DFT results

Task: estimate the HISS result for Aurivillius-phase Nb2Bi2SrO9 (space group Cmc21) (r²SCAN-relaxed geometry).
Answer: calculated E_g (direct) 4.18 eV
Experiment gives Nb2Bi2SrO9 (Cmc21) a band gap of 3.43 eV (powder, UV-visible absorption edge).

Task: estimate the revTPSS result for Rb2Zn3Se4O12 (space group P21/c).
Answer: average volume per atom 18.6 A^3/atom
When it is measured, the volume is 17.32 Å³/atom (293 K, diffraction).

Task: estimate the BLYP result for alpha-BiB3O6 (space group C2) (remark: it relaxed far from the starting structure).
Answer: lattice parameter along the a axis 6.872 Å, unit-cell parameter b 5.731 Å, lattice constant c 6.802 Å and β 104.26 degrees
As measured, BiB3O6 (C2) has a = 7.12, b = 4.995, c = 6.508 Å (four-circle X-ray diffraction, on the paper's own axes).

Task: estimate the revPBE+D3 result for B2 CoAl (space group Pm-3m).
Answer: magnetic moment 0.00 μ_B/atom

Task: estimate the revPBE+D3 result for kagome Sn2Fe3.
Answer: average volume per atom 15.4 A^3/atom

Q: What does PBE0 give for Sc2Cu2Sr3O5S2 (space group I4/mmm)?
A: The E_form is -2.57 eV per atom.

Q: What does DFT-PBEsol give for PdZr (space group Cmcm)?
A: The E_form is -0.67 eV per atom.
In the lab, PdZr (Cm) shows a formation enthalpy of -122.6 kJ/mol (high-temperature mixing calorimetry at 1400 K).

Task: estimate the DFT (LDA) result for CdI2-type TiTe2.
Answer: magnetic moment 0.00 μ_B/atom

Q: What does AM05 give for cubic Hf3N4 (space group I-43d)?
A: The average volume per atom is 10.5 A^3/atom.
As measured, it has a volume of 10.75 Å³/atom (diffraction).

Task: estimate the AM05 result for cubic SnRb2Br6.
Answer: lattice parameter along the a axis 10.925 Å
In experiments on it, a = 10.678 Å (powder X-ray diffraction).

Q: What does BEEF-vdW give for Sn2Na3ClF6 (space group R-3c)?
A: The E_form is -2.52 eV per atom.

Q: What does G0W0@PBE give for Pb2Nb2O15Se4 (space group C2/c) (r²SCAN-relaxed geometry)?
A: The calculated band-gap energy is 4.55 eV.
Experiment gives Pb2Nb2O15Se4 (monoclinic) a band gap of 3.15 eV.

Task: estimate the PBE0 result for PdMn (space group Pm-3m) (remark: in its own antiferromagnetic order).
Answer: magnetic moment 0.00 μ_B/atom

Task: estimate the r²SCAN0 result for spinel Fe2GeO4.
Answer: E_form -1.91 eV per atom

Q: What does PBE0 give for Au2V (space group Cmcm)?
A: The V spin moment is 2.44 μ_B.

Q: What does r²SCAN+rVV10 give for Er2Ba3P4S16 (space group Pbcn) (remark: 4f levels left out)?
A: The calculated band-gap energy is 2.69 eV.

Q: What does revTPSS give for PtTe (space group R-3m)?
A: The average volume per atom is 22.8 A^3/atom.
As measured, PtTe (R-3m) has a volume of 22.65 Å³/atom (diffraction).

Task: estimate the QSGW result for α-Al2O3 (space group R-3c) (on the r2SCAN structure).
Answer: calculated E_g (direct) 11.02 eV
When it is measured, the band gap is 8.8 eV (α, direct).

Q: What does HSEsol give for α-Sn2Hg3K2S8?
A: The average volume per atom is 27.4 A^3/atom.
When it is measured, the volume is 27.20 Å³/atom (293 K, diffraction).

Task: estimate the r²SCAN+D4 result for FeOCl (space group Pmmn).
Answer: aggregate shear modulus 26.1 GPa, E_iso 64.5 GPa, polycrystalline Poisson's ratio ν 0.237, C11 151 GPa, C12 55.8 GPa and C13 13.3 GPa

Q: What does vdW-DF3-opt2 give for rock-salt AgBr (space group Fm-3m)?
A: The B_0 is 48 GPa.
Experiment gives it a bulk modulus of 40.6 GPa.

Task: estimate the BLYP result for rhombohedral Bi2Te3 (space group R-3m) (remark: it relaxed far from the starting structure).
Answer: static dielectric constant κ 74.6
Measurements on it find a static permittivity of 75 (single crystal, along c, 15 K, far-infrared reflectivity).

Task: estimate the rev-vdW-DF2 result for Fe2BP3O12 (space group P63/m).
Answer: calculated E_g (direct) 1.30 eV

Task: estimate the DFT-PBE result for rock-salt RbF.
Answer: highest vibrational frequency at Γ including longitudinal-transverse optical splitting 252 cm⁻¹ and LO phonon frequency at Γ 252 cm⁻¹
When it is measured, the zone-centre LO phonon is 286 cm⁻¹ (NaCl structure, 80 K, inelastic neutron scattering).

Task: estimate the DFT-PBEsol result for sillenite TiBi12O20.
Answer: E_form -1.43 eV per atom

Q: What does revTPSS give for gamma'-MoC (space group P63/mmc)?
A: The average volume per atom is 10.3 A^3/atom.

Q: What does r²SCAN+D3 give for ScAu2 (space group I4/mmm)?
A: The lattice parameter along the a axis is 3.516 Å and the lattice constant c is 8.720 Å.
In the lab, ScAu2 (I4/mmm) shows a = 3.508, c = 8.725 Å (MoSi2 type).

Task: estimate the DFT (r2SCAN) result for alpha-CsCl (space group Pm-3m) (remark: without LO-TO splitting).
Answer: highest Γ-point phonon frequency 95 cm⁻¹
Experiment gives CsCl (Pm-3m) a highest zone-centre phonon of 101 cm⁻¹ (film, far-infrared transmission).

Q: What does rev-vdW-DF2 give for KYTe2O6 (space group Pnma)?
A: The lattice parameter along the a axis is 13.449 Å, the unit-cell parameter b is 6.055 Å and the lattice constant c is 8.473 Å.
When it is measured, a = 13.563, b = 5.991, c = 8.56 Å (298 K, diffraction, on the paper's own axes).

Q: What does r²SCANh give for CuLaOSe (space group P4/nmm)?
A: The lattice parameter along the a axis is 4.057 Å and the lattice constant c is 8.821 Å.
As measured, CuLaOSe (P4/nmm) has a = 4.066, c = 8.812 Å.

Task: estimate the optB86b-vdW result for α-MnAs (space group P63/mmc).
Answer: magnetic moment 1.36 μ_B/atom
In the lab, it shows a saturation moment per atom of 1.8 μB (polycrystal, 2 K, SQUID magnetometry).

Task: estimate the MS2 result for YCrO4 (space group I41/amd).
Answer: average volume per atom 13.2 A^3/atom
As measured, YCrO4 (I41/amd) has a volume of 13.17 Å³/atom (diffraction).